| compound | space group | system | method | remark | result | observed |
|---|---|---|---|---|---|---|
| MgO | Fm-3m | - | PBE+D3(BJ) | - | calculated largest gap near E$_F$ 4.648 eV; calculated HOMO-LUMO gap 4.648 eV | band gap = 7.8 eV (direct) |
| NaLiTa$_2$O$_6$ | No. 146 | - | optB86b-vdW | - | calculated largest gap near E$_F$ 3.355 eV; calculated HOMO-LUMO gap 3.355 eV | - |
| HfSiC$_2$ | No. 160 | In$_{Si}$, 14.3% In | PBE0 | doubtful: the k-points may have missed a band edge, or a crossing of bands | calculated largest gap near E$_F$ 2.054 eV | - |
| PbMg2S3O12 | P63/m | neutral Mg vacancy, 36-atom cell | HSE06@PBE | - | calculated largest gap near E$_F$ 4.521 eV; calculated HOMO-LUMO gap 2.412 eV | - |
| Al3P2As | C222 | - | DFT-r2SCAN | - | calculated largest gap near E$_F$ 1.671 eV; calculated HOMO-LUMO gap 1.671 eV | - |
| Ba$_2$ZrTiO$_6$ | No. 225 | N$_{O}$, 16.7% N | DFT-PBE | - | calculated largest gap near E$_F$ 1.200 eV; calculated HOMO-LUMO gap 0.000 eV | undoped Ba2ZrTiO6 (alloy, Pm-3m): band gap = 3.3 eV (diffuse reflectance) |
| ScSb$_3$Te$_6$ | No. 8 | V$_{Te}^{0}$ (site 4 of 6), 30-atom cell | DFT (LDA) | - | calculated largest gap near E$_F$ 0.288 eV; calculated HOMO-LUMO gap 0.288 eV | - |
| La$_4$MgOS$_6$ | No. 186 | - | rev-vdW-DF2 | - | calculated largest gap near E$_F$ 2.726 eV; calculated HOMO-LUMO gap 2.726 eV | - |
| wurtzite AlN | P63mc | neutral N vacancy, under +2.4% of biaxial strain in the (0001) plane, 48-atom cell | DFT-r2SCAN | - | calculated largest gap near E$_F$ 3.092 eV; calculated HOMO-LUMO gap 0.000 eV | undoped AlN (P63mc): band gap = 6.1 eV (direct) |
| Na$_4$Br$_3$Cl | No. 123 | Xe$_{i}^{0}$, under +1% of biaxial strain in the (001) plane, 32-atom cell | PBEsol+D3(BJ) | - | calculated largest gap near E$_F$ 3.621 eV; calculated HOMO-LUMO gap 3.621 eV | - |
| WMoS$_3$Se | No. 156 | - | DFT-HSE06 | - | calculated largest gap near E$_F$ 1.337 eV; calculated HOMO-LUMO gap 1.337 eV | - |
| Ge$_3$Si$_3$N$_8$ | No. 146 | - | DFT-PBE | - | calculated largest gap near E$_F$ 3.128 eV; calculated HOMO-LUMO gap 3.128 eV | - |
| GaAl$_2$As$_3$ | No. 8 | In$_{Al}$, 1 in 10 | mBJ | - | calculated largest gap near E$_F$ 2.147 eV; calculated HOMO-LUMO gap 2.147 eV | - |
| WMoS$_2$Se$_2$ | No. 187 | As$_{S}$, 1 in 8 | optB88-vdW | - | calculated largest gap near E$_F$ 0.719 eV; calculated HOMO-LUMO gap 0.000 eV | WMoS2Se2 (alloy, P63/mmc): optical gap = 1.74 eV (nanostructure, UV-Vis absorbance) |
| HfSi$_2$N$_4$ | No. 74 | - | DFT (LDA) | - | calculated largest gap near E$_F$ 0.444 eV; calculated HOMO-LUMO gap 0.444 eV | - |
| GaN | P63mc | under +3.6% of biaxial strain in the (0001) plane | HSE06@PBE | - | calculated largest gap near E$_F$ 2.393 eV; calculated HOMO-LUMO gap 2.393 eV | unstrained GaN (P63mc): band gap = 3.39 eV (300 K) |
| rock salt MgSe | - | V$_{Se}^{0}$, 54-atom cell | HSE06@PBE | - | calculated largest gap near E$_F$ 1.159 eV; calculated HOMO-LUMO gap 1.159 eV | undoped MgSe (zinc blende, F-43m): band gap = 4.05 eV (300 K) |
| Cd$_2$Zn$_3$S$_3$Se$_2$ | No. 8 | As$_{S}$ (next to 4 Zn), 1 in 9 | DFT-PBE | doubtful: the moment doesn't fit the electron count, so bands are partly filled on this k-mesh | calculated largest gap near E$_F$ 0.853 eV; calculated HOMO-LUMO gap 0.000 eV | - |
| SiSn | No. 44 | Si$_{Sn}^{0}$ (site 2 of 3), 30-atom cell | DFT-HSE06 | - | calculated largest gap near E$_F$ 0.430 eV; calculated HOMO-LUMO gap 0.430 eV | - |
| SrCu$_2$O$_2$ | No. 141 | F$_{O}$, 25% F | DFT-PBE | - | calculated largest gap near E$_F$ 0.689 eV; calculated HOMO-LUMO gap 0.000 eV | undoped SrCu2O2 (tetragonal, I41/amd): optical gap = 3.3 eV (direct, approximate) |
| Mg$_5$ZnSe$_6$ | No. 123 | - | DFT-r2SCAN | - | calculated largest gap near E$_F$ 1.062 eV; calculated HOMO-LUMO gap 1.062 eV | - |
| TaVO$_5$ | No. 62 | H$_{i}^{0}$, 28-atom cell | DFT-r2SCAN | - | calculated largest gap near E$_F$ 2.284 eV; calculated HOMO-LUMO gap 2.284 eV | - |
| alpha-PbO2-type ZnF$_2$ | - | - | DFT-PBEsol | - | calculated largest gap near E$_F$ 3.564 eV; calculated HOMO-LUMO gap 3.564 eV | ZnF2 (P42/mnm): band gap = 7.0 eV |
| CdTe | P3m1 | Bi substituting for Te, 1 in 18 | PBE+D3(BJ) | - | calculated largest gap near E$_F$ 0.489 eV; calculated HOMO-LUMO gap 0.000 eV | undoped CdTe (cubic, F-43m): band gap = 1.45 eV |